DFT results

orthorhombic PtSi in Pnma, (001) surface, 6.0 Å film; DFT-PBE; WF 4.7 eV; vs experiment: PtSi (Pnma): work function 4.97 eV
SrLa in P-6m2, (11-20) surface, 15.4 Å film; optB88-vdW; WF 1.4 eV
NiFeB$_{2}$ (010) surface in Pmn2$_{1}$, 15.6-Å-thick slab; DFT-PBEsol (remark: doubtful); WF 4.5 eV
niobium nitride, (10$\bar{1}$0) surface slab, roughly 10 Å in thickness, outermost Nb sites occupied by In; DFT-PBEsol; WF 4.2 eV
ReSTe in R3m, ultrathin sheet, 1-layer; DFT (LDA) (remark: doubtful); WF 4.9 eV
tantalum disulfide, V$_\text{S}^{×}$ center in a sheet, 36-atom simulation cell; DFT-r2SCAN (remark: doubtful); WF 5.2 eV
FeCo, (110) surface slab, roughly 8 Å in thickness, outermost Fe sites occupied by Ti; DFT (LDA); WF 4.6 eV
Zr$_{3}$Hf (0001) surface in P6$_{3}$/mmc, 5.1-Å-thick slab; DFT-PBEsol; WF 4.2 eV
FeTiSb$_{4}$ (100) surface in I422, 10.0-Å-thick slab; WC; WF 4.6 eV
cubic palladium diselenide (100) surface, 12.4-Å-thick slab; DFT-PBE; WF 4.9 eV; vs experiment: PdSe2 (puckered pentagonal layered, Pbca): work function 4.88 eV (film, 20 layers, Kelvin probe force microscopy)
ZrHf$_{3}$N$_{4}$ (010) surface in C2/m, 4.8-Å-thick slab; DFT-PBEsol; WF 3.6 eV
In in Im-3m, (111) surface, 8.8 Å film; DFT-PBE; WF 3.8 eV; vs experiment: In (I4/mmm): work function 4.12 eV